Formula, Space group, System, Method, Remark, Result, lab value
Ti3Si5C8, R3m, -, HSE06, -, computed maximum gap around the Fermi energy 1.573 eV; computed ε(lowest unoccupied) − ε(highest occupied) 1.573 eV, -
Ga3Al2NP4, Cm, -, HSE06, -, computed maximum gap around the Fermi energy 1.718 eV; computed ε(lowest unoccupied) − ε(highest occupied) 1.718 eV, -
AsSeS, P1, "neutral As vacancy (site 2 of 2), 36-atom cell", HSE06+D3(BJ), -, computed maximum gap around the Fermi energy 1.312 eV; computed ε(lowest unoccupied) − ε(highest occupied) 0.000 eV, -
SrTiF6, Fm-3m, "Ti-site In, 1 of 4 replaced", revTPSS, -, computed maximum gap around the Fermi energy 4.912 eV; computed ε(lowest unoccupied) − ε(highest occupied) 0.000 eV, -
cubic Co3O4, -, "neutral O interstitial, simulation box of 28 atoms", PBEsol0, -, computed maximum gap around the Fermi energy 3.617 eV; computed ε(lowest unoccupied) − ε(highest occupied) 3.617 eV; total spin moment per cell 0.000 μ_B; largest atomic spin magnetic moment 2.524 μ_B, -
calcite CaCO3, R-3c, "P substituting for O, 1 in 24", B3LYP, -, computed maximum gap around the Fermi energy 2.598 eV; computed ε(lowest unoccupied) − ε(highest occupied) 2.527 eV; total spin moment per cell 1 μ_B; largest atomic spin magnetic moment 0.241 μ_B, -
Ca3AsClBr2, P4/mmm, "Ge substituting for As, 1 in 4", PBEsol, "doubtful: the moment doesn't fit the electron count, so bands are partly filled on this k-mesh", computed maximum gap around the Fermi energy 1.064 eV; computed ε(lowest unoccupied) − ε(highest occupied) 0.000 eV, -
Cs2CO3, P21/c, "O-site N (site 1 of 3), 1 of 12 replaced", DD-r2SCANH, doubtful, computed maximum gap around the Fermi energy 6.101 eV, -
1T-PtS2, -, -, r2SCAN+rVV10, -, computed maximum gap around the Fermi energy 0.764 eV; computed ε(lowest unoccupied) − ε(highest occupied) 0.764 eV, "band gap 0.7 eV (powder, quoted from Hulliger)"
Ba2NbN3, C2/c, "neutral vacancy on the Nb sublattice, simulation box of 24 atoms", MS1, -, computed maximum gap around the Fermi energy 1.263 eV; computed ε(lowest unoccupied) − ε(highest occupied) 0.161 eV, -
Cs2ZrO3, Cmcm, "Zr-site Ti, 1 of 6 replaced", PBEsol, -, computed maximum gap around the Fermi energy 3.800 eV; computed ε(lowest unoccupied) − ε(highest occupied) 3.800 eV, -
Na2AgCl3, C2/m, -, evGW0@r2SCAN, -, computed maximum gap around the Fermi energy 5.082 eV; computed ε(lowest unoccupied) − ε(highest occupied) 5.082 eV, -
Sn2GeSSe5, P3m1, "Si substituting for Sn (site 1 of 2), 1 in 8", HISS, -, computed maximum gap around the Fermi energy 0.757 eV; computed ε(lowest unoccupied) − ε(highest occupied) 0.757 eV, -
HfSn2SiO8, Immm, "neutral interstitial Li atom, simulation box of 24 atoms", PBEsol, -, computed maximum gap around the Fermi energy 1.935 eV; computed ε(lowest unoccupied) − ε(highest occupied) 0.000 eV, -
KSnFBr2, P21/m, "neutral Br vacancy (5-fold site), 30-atom cell", rVV10, -, computed maximum gap around the Fermi energy 1.536 eV; computed ε(lowest unoccupied) − ε(highest occupied) 0.192 eV, -
KCd2F5, Immm, -, r²SCAN, -, computed maximum gap around the Fermi energy 4.116 eV; computed ε(lowest unoccupied) − ε(highest occupied) 4.116 eV, -
Na2NiO2, Cmc21, "neutral vacancy on the Ni sublattice, simulation box of 30 atoms", BLYP, -, computed maximum gap around the Fermi energy 0.882 eV; computed ε(lowest unoccupied) − ε(highest occupied) 0.000 eV, -
CdZn7S6Se2, P1, -, HSE06, -, computed maximum gap around the Fermi energy 2.688 eV; computed ε(lowest unoccupied) − ε(highest occupied) 2.688 eV, -
ordered Sn0.1875Si0.8125, Pm, "Sn-site Pb (site 2 of 3), 1 of 6 replaced", HSE06, -, computed maximum gap around the Fermi energy 0.381 eV; computed ε(lowest unoccupied) − ε(highest occupied) 0.381 eV, -
K2SrBe2F8, R-3m, -, HISS, -, computed maximum gap around the Fermi energy 10.80 eV; computed ε(lowest unoccupied) − ε(highest occupied) 10.80 eV, -
BaTi5O11, P21/c, "neutral vacancy on the Ba sublattice, simulation box of 68 atoms", LDA, "doubtful: a missing or small moment may come from starting with too little spin, or none", computed maximum gap around the Fermi energy 2.630 eV; computed ε(lowest unoccupied) − ε(highest occupied) 0.000 eV, -
alpha-Cu3V2O8, P-1, "Re substituting for V, 1 in 4", HSE06, doubtful, computed maximum gap around the Fermi energy 0.724 eV, "undoped Cu3V2O8 (P-1): band gap 2.18 eV (powder, diffuse reflectance)"
In3GaTe2Se2, P3m1, -, r2SCAN+D3(BJ), -, computed maximum gap around the Fermi energy 0.377 eV; computed ε(lowest unoccupied) − ε(highest occupied) 0.377 eV, -
MnZn2WO6, R3, "Mn-site Bi, 1 of 4 replaced", HSE06, not the ground state, computed maximum gap around the Fermi energy 1.728 eV; computed ε(lowest unoccupied) − ε(highest occupied) 0.408 eV; total spin moment per cell 14 μ_B; largest atomic spin magnetic moment 4.551 μ_B, -
scheelite LuVO4, -, "vanadium-site Er, 1 of 8 replaced", HISS, doubtful, computed maximum gap around the Fermi energy 2.903 eV, undoped LuVO4 (I41/amd): band gap 3.79 eV (normal-incidence reflectance maximum)
MgGe2O5, C2/c, "Sb substituting for Ge (4-fold site), 1 in 8", DD-PBE0, -, computed maximum gap around the Fermi energy 2.261 eV; computed ε(lowest unoccupied) − ε(highest occupied) 2.098 eV; total spin moment per cell 1 μ_B; largest atomic spin magnetic moment 0.202 μ_B, -
TiMnCoGe, F-43m, -, HSE06, -, computed maximum gap around the Fermi energy 1.211 eV; computed ε(lowest unoccupied) − ε(highest occupied) 1.211 eV, -
chalcopyrite CdGeP2, I-42d, "N substituting for P, 1 in 16", LDA, -, computed maximum gap around the Fermi energy 0.456 eV; computed ε(lowest unoccupied) − ε(highest occupied) 0.456 eV, "CdGeP2 (chalcopyrite, I-42d): band gap 1.72 eV (300 K, direct, undoped)"
Rb2MnCl4, I4/mmm, "O substituting for Cl (next to 1 Mn), 1 in 16", RS-DDH, -, computed maximum gap around the Fermi energy 4.528 eV; computed ε(lowest unoccupied) − ε(highest occupied) 4.528 eV; total spin moment per cell 1 μ_B; largest atomic spin magnetic moment 4.603 μ_B, -
CaTiN2, Pmmn, "P substituting for N (6-fold site), 1 in 16", r²SCAN, -, computed maximum gap around the Fermi energy 0.915 eV; computed ε(lowest unoccupied) − ε(highest occupied) 0.915 eV, -
Cd2Sn3ZnO6, Cm, "neutral Cu interstitial, 24-atom cell", HSE06+D3(BJ), doubtful, computed maximum gap around the Fermi energy 0.589 eV, -
2H ε-GaSe, -, -, r2SCAN+D3(BJ), -, computed maximum gap around the Fermi energy 1.446 eV; computed ε(lowest unoccupied) − ε(highest occupied) 1.446 eV, "band gap 1.97 eV (ε, single crystal, 300 K, indirect, extrapolated to zero pressure from high-pressure data, optical absorption)"